Computed values

formula & space group & case & theory & remark & atomic volume [Å³/atom] & measured \\
\hline
MgCd3Te4 & Pmm2 & - & GGA-PBEsol & - & 34.0 & - \\
Ta3Ru & P4/mmm & - & r²SCAN & - & 16.8 & - \\
Co$_{2}$Ni$_{3}$Ag & P4/mmm, no. 123 & +1.5% biaxial strain in the (001) plane & HSE & doubtful: the cell isn't fully relaxed & 12.9 & - \\
1T-PtSe$_{2}$ & - & - & r2SCAN+rVV10 & - & 21.2 & volume 20.18 Å³/atom (diffraction) \\
GaBr$_{2}$I & P6$_{3}$/mmc, no. 194 & - & r²SCAN & - & 40.9 & - \\
ordered MgS$_{0.8}$Te$_{0.2}$ & I$\bar{4}$m2, no. 119 & -2% biaxial strain in the (001) plane & r²SCAN & - & 24.3 & - \\
SnS2 & Fd-3m & -1.2% uniaxial strain along [001] & HSE & - & 23.5 & - \\
Ti$_{2}$TaNbC$_{4}$ & Pmmm, no. 47 & - & GGA-PBEsol & - & 10.5 & - \\